Q: What does GGA-PBE give for ordered Sn0.75Si0.25O2 in R-3 (uniaxially strained by +3% along [11-20], zero transverse strain) (remark: doubtful)?
A: The hole mass (harmonic mean over directions) is 2.232 m_e.

Task: estimate the optB86b-vdW result for LiMgPdAu in F-43m.
Answer: lowest optical phonon at the zone centre (negative if imaginary) 128.9 cm⁻¹

Q: What does PET-MAD-S 1.6 (machine-learned potential) give for W2SeO9 in P4/mmm (remark: without LO-TO splitting)?
A: The highest zone-center phonon frequency is 934 cm⁻¹.

Task: estimate the GGA-PBEsol result for ordered Sn0.125Ge0.25Si0.625 in P3m1 (under 6 GPa pressure).
Answer: density of states within about 0.2 eV of the Fermi level 0.131 states/eV per atom

Q: What does DFT-LDA give for Sb2WO6 in Aea2 (-3% biaxial strain in the (001) plane, other dimensions held)?
A: The mean in-plane stress, positive in tension is -8.774 GPa.

Q: What does GGA-PBE give for HgZnSSe in R3m (under 1 GPa pressure)?
A: The change in volume is -1.853 %.

Task: estimate the TASK result for cubic GeTe in Fm-3m (remark: doubtful: the gap is so narrow that the bands may be crossed or inverted).
Answer: calculated band gap 0.13 eV
Experimentally, GeTe (R3m) has an optical gap of 0.5 eV.

Q: What does GGA-PBE give for indium manganese lead telluride (In2MnPbTe4) in I-42m?
A: The net magnetic moment is 0.00 μB per atom.

Task: estimate the HSE06 hybrid DFT result for a nanosheet of tungsten tin telluride (WSnTe4) (remark: doubtful: this k-mesh is coarse for a metal).
Answer: work function 4.88 eV

Task: estimate the r2SCAN meta-GGA result for In6P5N in P31m (keeping the In6As5N lattice).
Answer: mean distance to the nearest neighbour 2.457 Å and mean distance from the P site to its 4 nearest neighbours 2.627 Å

Task: estimate the GGA-PBEsol result for tetragonal barium dicarbide.
Answer: lowest optical phonon at the zone centre (negative if imaginary) 155.6 cm⁻¹ and mean electronic relative permittivity 3.617

Q: What does SevenNet-l3i5 (machine-learned potential) give for rock-salt NbC in Fm-3m?
A: The bulk modulus is 297 GPa.
When it is measured, the bulk modulus is 300 GPa (room-temperature experiment of Brown et al. 1966).

Task: estimate the GGA-PBEsol result for β-carborundum (under biaxial strain of +1% in the (111) plane).
Answer: volume 10.5 Å³ per atom
Measurements on unstrained SiC (F-43m) find a volume of 10.35 Å³/atom (diffraction).

Q: What does PET-OMAD-S (machine-learned potential) give for tantalum vanadium silicide (Ta2VSi6) in C222?
A: The volume is 13.8 Å³ per atom.

Q: What does GFN1-xTB (tight binding) give for ordered Si0.375Ge0.625 in Pmm2 (under biaxial strain of -1.5% in the (100) plane)?
A: The volume is 23.0 Å³ per atom.

Task: estimate the GGA-PBEsol result for silver germanide (Ag5Ge2) in R-3m (under biaxial strain of -1% in the (10-10) plane).
Answer: lattice constant a 4.503 Å, lattice constant c 21.49 Å, density 9.158 g/cm³, mean distance to the nearest neighbour 2.645 Å, shortest distance from Ag to its first shell of neighbours 2.602 Å and longest distance from Ag to its first shell of neighbours 3.531 Å